{"compound": "La1 P1 Ru1", "space_group": "P4/nmm", "method": "MACE-MPA-0 (machine-learned potential)", "remark": "doubtful: it relaxed to a cell whose proportions differ from the given one's by over 8%; without LO-TO splitting", "maximum zone-center phonon frequency (no LO-TO splitting) [cm-1]": 308}
{"compound": "PbO2", "space_group": "I41/amd", "system": "+3% biaxial strain in the (100) plane", "method": "LDA", "remark": "without LO-TO splitting", "maximum zone-center phonon frequency (no LO-TO splitting) [cm-1]": 676, "measured": "unstrained PbO2 (P42/mnm): highest zone-centre phonon = 653 cm⁻¹ (Raman)"}
{"compound": "Cr2 Mo1 Nb2 Ta1", "space_group": "Cmmm", "system": "+2.4% biaxial strain in the (010) plane", "method": "r²SCAN", "remark": "without LO-TO splitting", "maximum zone-center phonon frequency (no LO-TO splitting) [cm-1]": 246}
{"compound": "silver tetracyanoborate", "space_group": "P-43m", "system": "-3% uniaxial strain along [001], other dimensions held", "method": "r²SCAN", "remark": "without LO-TO splitting", "maximum zone-center phonon frequency (no LO-TO splitting) [cm-1]": 2335}
{"compound": "Al2 La2 Ni1 Zn3", "space_group": "P3m1", "method": "PBEsol", "remark": "without LO-TO splitting", "maximum zone-center phonon frequency (no LO-TO splitting) [cm-1]": 307}
{"compound": "Au3 Ba2 Pb1", "space_group": "Pmm2", "method": "PBEsol", "remark": "without LO-TO splitting", "maximum zone-center phonon frequency (no LO-TO splitting) [cm-1]": 127}
{"compound": "Zr2ZnGa3", "space_group": "R-3m", "method": "PBEsol", "remark": "without LO-TO splitting", "maximum zone-center phonon frequency (no LO-TO splitting) [cm-1]": 302}
{"compound": "As2 S1 Se2", "space_group": "R-3m", "system": "+3% biaxial strain in the (0001) plane", "method": "CHGNet 0.3.0+D3(BJ) (machine-learned potential)", "remark": "without LO-TO splitting", "maximum zone-center phonon frequency (no LO-TO splitting) [cm-1]": 232}
{"compound": "Cd1 S3 Te1 Zn3", "space_group": "P3m1", "system": "-0.75% uniaxial strain along [1-100]", "method": "HSE06", "remark": "without LO-TO splitting", "maximum zone-center phonon frequency (no LO-TO splitting) [cm-1]": 333}
{"compound": "CsCaInBr2Cl4", "space_group": "C2", "method": "PBEsol", "remark": "without LO-TO splitting", "maximum zone-center phonon frequency (no LO-TO splitting) [cm-1]": 255}
{"compound": "ZnSnO3", "space_group": "Amm2", "method": "PBE0+SOC", "remark": "without LO-TO splitting", "maximum zone-center phonon frequency (no LO-TO splitting) [cm-1]": 767}
{"compound": "In2 Zn1 Zr1", "space_group": "I4/mmm", "method": "HSE06", "remark": "without LO-TO splitting", "maximum zone-center phonon frequency (no LO-TO splitting) [cm-1]": 183}
{"compound": "Ag1 Cl6 Cs2 Ir1", "space_group": "Fm-3m", "method": "vdW-DF3-opt2", "remark": "without LO-TO splitting", "maximum zone-center phonon frequency (no LO-TO splitting) [cm-1]": 320}
{"compound": "Br6 Ge1 Pb1 Tl2", "space_group": "R3", "method": "SevenNet-l3i5 (machine-learned potential)", "remark": "without LO-TO splitting", "maximum zone-center phonon frequency (no LO-TO splitting) [cm-1]": 187}
{"compound": "Se1 Zr1", "space_group": "P4/nmm", "system": "on the lattice of ZrS", "method": "HSE06", "remark": "without LO-TO splitting", "maximum zone-center phonon frequency (no LO-TO splitting) [cm-1]": 257}
{"compound": "rhombohedral perovskite potassium niobate", "system": "-1% biaxial strain in the (11-20) plane", "method": "PBEsol", "remark": "without LO-TO splitting", "maximum zone-center phonon frequency (no LO-TO splitting) [cm-1]": 563, "measured": "unstrained KNbO3 (R3m): highest zone-centre phonon = 600 cm⁻¹ (A1(TO) frequency)"}